DFT-PBEsol predicts that the indium tungsten oxide In₆WO₁₂ [R3̄] (-3.6% [0001] uniaxial strain) has an atomic volume of 12.2 Å3/atom. When unstrained In6WO12 (R-3) is measured, the volume is 12.19 Å³/atom (diffraction). DFT-r2SCAN gives WTaNb2C2 [P3m1] an atomic volume of 13.6 Å3/atom. DFT-r2SCAN predicts that GaHg₂CuTe₃S [P1] has an atomic volume of 28.6 Å3/atom. DFT (LDA) gives zinc silicon arsenide [R3m] (at a pressure of 6 GPa) an atomic volume of 19.9 Å3/atom. SevenNet-0 (machine-learned potential) predicts that the lithium gold arsenide LiAuAs₂ [C2/m] has an atomic volume of 22.3 Å3/atom. SOGGA gives MgSiN2 [R-3m] an atomic volume of 12.8 Å3/atom. WC predicts that LaRu2Sb2 [I4/mmm] has an atomic volume of 21.9 Å3/atom. MEAM (force field) predicts that Ti3Pt4 [I4/mmm] (-0.8% uniaxial strain along [100]) has an atomic volume of 15.8 Å3/atom.